With Stillinger-Weber (force field), we obtain for CdZn5S6 in P3m1 (+3% biaxial strain in the (0001) plane, other dimensions held) an E_strain of 21.26 meV/atom and an average of the two in-plane principal stresses (tension taken as positive) of 5.445 GPa. With PET-OMat-S (machine-learned potential), we obtain for Cr2O3 in R-3c (-0.5% biaxial strain in the (0001) plane) an average volume per atom of 10.2 Å3/atom. Experiment gives unstrained Cr2O3 (R-3c) a volume of 9.64 Å³/atom (diffraction). Calculations on a sheet of IrBr3 with HSEsol yield a CBM depth below vacuum of 3.49 eV. Calculations on Sn3Ag2Au in Cmmm, no. 65 with PBE+D3(BJ) yield an average volume per atom of 21.7 Å3/atom. Calculations on GaIn5As6 in P31m, no. 157 with r2SCAN yield an enthalpy of formation of -0.39 eV per atom. Calculations on NiMnP in P-62m, no. 189 with PBEsol yield a magnetic moment per atom of 0.74 μB/atom. With PBE, we obtain for ordered In0.5Ga1.5O3 in R-3, no. 148 (R-3 chemical order, 12% hetero-pairs) a density ρ of 6.445 g/cm^3, an average nearest-neighbor distance of 1.974 Å, a lattice parameter a of 5.180 Å and a cell length c of 27.94 Å. With PBE+D3(BJ), we obtain for MgCuO2 in P4/mmm a calculated band gap E_g of 0.00 eV.